L12 Mn3Ir by RPBE => lattice constant a 3.731 Å; vs measured: a = 3.794 Å (γ', ordered Cu3Au type)
α-BeCl2 in Ibam by PBE => lattice constant a 6.094 Å, cell length b 11.159 Å, unit-cell edge length c 5.253 Å; vs measured: a = 5.285, b = 9.807, c = 5.227 Å (diffraction, on the paper's own axes)